Calculated properties

## marcasite-type ruthenium diarsenide, Co_Ru defect, 1 in 8
PBEsol results
unit-cell parameter a: 5.406 Å
b: 6.139 Å
c-axis length: 2.967 Å
⟨d⟩ from the doped site to its 6 NNs: 2.395 Å
per-atom volume change ΔV/V_0: -1.002 %

## BiScAl2O6 (R3)
r²SCAN results
unit-cell parameter a: 5.225 Å
c-axis length: 13.21 Å

## ZnTe (I-4m2), Li substituting for Zn, under +1.5% of biaxial strain in the (001) plane, 12.5% Li
PBEsol results
unit-cell parameter a: 4.356 Å
c-axis length: 5.916 Å
⟨d⟩ from the doped site to its 4 NNs: 2.635 Å
per-atom volume change ΔV/V_0: -0.292 %

## CuAlCr4S8 (F-43m)
PBE results
unit-cell parameter a: 9.969 Å
measured: a = 9.903 Å (cubic breathing pyrochlore (A-site ordered spinel), 25 K, powder XRD)

## Li3Mg2 (P3m1), Cu substituting for Li (site 2 of 6), 1 in 24
PBEsol results
unit-cell parameter a: 3.081 Å
c-axis length: 24.85 Å
⟨d⟩ from the doped site to its 12 NNs: 2.945 Å
per-atom volume change ΔV/V_0: -2.552 %

## RuCoCu2 (P3m1)
PBEsol results
unit-cell parameter a: 2.573 Å
c-axis length: 8.222 Å
ρ_calc: 10.11 g cm⁻³
mean distance to the closest neighbouring atom: 2.491 Å
minimum distance between any two atoms: 2.463 Å

## WFeGa2Ge2 (P-4m2)
LDA results
unit-cell parameter a: 3.978 Å
c-axis length: 5.792 Å
ρ_calc: 9.498 g cm⁻³
mean distance to the closest neighbouring atom: 2.495 Å
average bond length from W to its 12 closest atoms: 2.667 Å

## zeta′-Au5Sn, In_Sn defect, 1 in 4
PBE results
unit-cell parameter a: 5.138 Å
c-axis length: 14.83 Å
⟨d⟩ from the doped site to its 12 NNs: 2.979 Å
per-atom volume change ΔV/V_0: -0.301 %